compound	symmetry	case	theory	remark	result	observed
half-Heusler titanium cobalt antimonide	No. 216	-	r2SCAN, corrected for spin-orbit coupling	-	formation energy from the elements -0.7 eV per atom	-
Er₃Al₅O₁₂ (erbium aluminum garnet)	No. 230	-	DFT (LDA)	-	V/N 10 A^3/atom	volume 10.78 Å³/atom (293 K, diffraction)
honeycomb lithium iridate	-	-	DFT (r2SCAN)	without LO-TO splitting	top zone-centre optical mode 625 cm^-1	highest zone-centre phonon 640 cm⁻¹ (powder, micro-Raman)
Tl₂SnS₃	No. 12	-	optB88-vdW	-	cell length a 23.150 Å; lattice constant b 3.910 Å; c-axis lattice parameter 7.444 Å; unit-cell angle β 93.47 °	-
NaBH₄ (sodium borohydride)	No. 137	-	revPBE+D3	-	isotropic shear modulus 13.5 GPa; polycrystalline Young's modulus E 33.8 GPa; isotropic Poisson ratio ν 0.250	-
antifluorite magnesium germanide	No. 225	-	DFT (LDA)	-	B0 56 GPa	bulk modulus 54.6 GPa (single crystal, from measured single-crystal elastic constants)
rock-salt SrO	Fm-3m	-	DFT (r2SCAN)	-	highest Γ-point phonon frequency including LO-TO splitting 470 cm^-1; ωLO(Γ) 470 cm^-1	zone-centre LO phonon 487 cm⁻¹ (approximate, from high-frequency cut-off, second-order Raman)
monoclinic zinc tungstate	-	-	vdW-DF-cx	-	cell length a 4.672 Å; lattice constant b 5.724 Å; c-axis lattice parameter 4.921 Å; unit-cell angle β 90.56 °	a = 4.699, b = 5.729, c = 4.937 Å (single crystal, 293 K, single-crystal X-ray diffraction, on the paper's own axes)
CoGa₃	No. 136	-	BLYP	-	V/N 17 A^3/atom	volume 15.64 Å³/atom (diffraction)
ZrSnS₃	No. 62	-	B3LYP	it relaxed far from the starting structure	calculated direct band gap 2.45 eV	band gap 1.21 eV (powder, optical measurement)
langasite-type STGS	-	-	r2SCAN+D3	-	formation energy from the elements -3.0 eV per atom	-
Li₂ZrF₆ (lithium hexafluorozirconate)	No. 162	-	vdW-DF3-opt2	-	V/N 11 A^3/atom	volume 11.12 Å³/atom (diffraction)
chalcopyrite-type zinc germanium phosphide	-	-	AM05	-	formation energy from the elements -0.2 eV per atom	formation enthalpy -96.7 kJ/mol
MnPd	No. 221	-	DFT (PBE)	in its own antiferromagnetic order	magnetic moment per atom 0.0 μ_B/atom	-
hexagonal Mn₅Si₃	-	-	DFT (r2SCAN)	-	atomisation energy per atom 4.15 eV per atom	-
wurtz-kesterite Li₂ZnSnSe₄	-	-	B3LYP	-	calculated direct band gap 2.74 eV	band gap 1.87 eV (monoclinic)
Cr2N	P-31m	-	vdW-DF-cx	-	V/N 9 A^3/atom	volume 9.97 Å³/atom (diffraction)
GdSi (gadolinium monosilicide)	No. 62	-	revPBE	-	V/N 23 A^3/atom	volume 22.12 Å³/atom (diffraction)
BiMn2O5	Pbam	-	RPBE	-	site-resolved spin magnetic moment of Mn 3.09 μ_B	-
alpha-phosphorus sesquisulfide	No. 62	-	LAK	-	formation energy from the elements -0.2 eV per atom	formation enthalpy -53.5 kcal/mol (298 K)
Mo₅Ge₃	No. 193	-	hybrid DFT (HSE06)	-	cell length a 7.400 Å; c-axis lattice parameter 5.084 Å	-
CeCoIn₅	No. 123	-	DFT (PBE)	-	B0 66 GPa	bulk modulus 78.2 GPa (tetragonal HoCoGa5 type, powder, 295 K, high-pressure x-ray diffraction)
γ-silver tungstate	-	-	SCAN	-	formation energy from the elements -1.4 eV per atom	Ag2WO4 (phase not stated): formation enthalpy -221.2 kcal/mol (298 K)
Na2CdGe2Se6	Cc	-	RPBE	it relaxed far from the starting structure	formation energy from the elements -0.6 eV per atom	-
chrysoberyl (beryllium aluminate)	-	-	revPBE	-	optical dielectric constant 3.18	-
chalcopyrite cadmium germanium arsenide	-	-	PBE0	-	isotropic shear modulus 33.1 GPa; polycrystalline Young's modulus E 84.4 GPa; isotropic Poisson ratio ν 0.276; C11 95.9 GPa; C12 46.7 GPa; C13 49.0 GPa	shear modulus 28 GPa, Young's modulus 74 GPa, Poisson's ratio 0.32, C11 94.5 GPa (tetragonal, single crystal, 298 K), C12 60.5 GPa (single crystal), C13 59.6 GPa (single crystal)
AuCu3-type LuPd₃	-	-	PET-OMATPES (a learned potential that was trained on r2SCAN), at its own relaxed structure and not DFT's	-	formation energy from the elements -1.0 eV per atom	-
tetragonal barium carbide	No. 139	-	MACE-MPA-0 (a learned potential that was trained on PBE), at its own relaxed structure and not DFT's	-	V/N 23 A^3/atom	-
γ-Ge3N4	Fd-3m	-	r2SCANh	-	isotropic shear modulus 189 GPa; polycrystalline Young's modulus E 458 GPa; isotropic Poisson ratio ν 0.208; C11 425 GPa; C12 179 GPa; C13 179 GPa	shear modulus 141 GPa (γ, spinel, nanoindentation)
chalcopyrite CdGeP2	I-42d	on the r2SCAN structure	DD-RSH-CAM with spin-orbit coupling	-	calculated E_gap 1.7 eV	band gap 1.8 eV
MoI2	Cmce	-	OFR2	-	formation energy from the elements -0.4 eV per atom	formation enthalpy -105 kJ/mol
orthorhombic perovskite strontium zirconate	No. 62	-	PBE0	-	formation energy from the elements -3.4 eV per atom	formation enthalpy -1767.3 kJ/mol (298 K)